DFT results

1. MgZnSn<sub>2</sub>O<sub>6</sub> (R3), biaxially strained by -1.2% in the (0001) plane: GGA-PBEsol E<sub>strain</sub> 4.117 meV/atom, average in-plane stress (tensile positive) -4.466 GPa
2. Sr<sub>2</sub>GaNbO<sub>6</sub> (P4/mmm): GGA-PBEsol volume per atom 12.4 Å3/atom
3. rocksalt strontium oxide: r²SCAN bulk modulus B 94 GPa; vs measured: bulk modulus 91.2 GPa (adiabatic)
4. Si2GeN4 (P21/m), +2% uniaxial strain along [010]: r²SCAN directionally averaged hole effective mass (harmonic mean) 1.066 m_0
5. wurtzite aluminum phosphide: LDA computed direct gap E<sub>g</sub>,dir 2.201 eV; vs measured: AlP (F-43m): smallest direct gap 3.62 eV (experimental value from Madelung's handbook)
6. MnP-type nickel monosilicide (Pnma): GGA-PBE maximum first-shell bond length around nickel 2.701 Å
7. rhombohedral bismuth ferrite (R3c): MS2 (remark: not the ground state) magnetic moment 1.00 Bohr magnetons per atom; vs measured: BiFeO3 (perovskite): saturation moment per atom 0.01 μB (in a saturating field, 5 K, weak ferromagnetism of canted antiferromagnet, epitaxial film, SQUID magnetometry)
8. Mo<sub>2</sub>NbN<sub>3</sub> (P-6), uniaxial ε_[0001] = +1.5%, ε<sub>⊥</sub> = 0: MACE-MPA-0 (machine-learned potential) E<sub>strain</sub> 2.763 meV/atom, uniaxial stress (tension positive) 5.231 GPa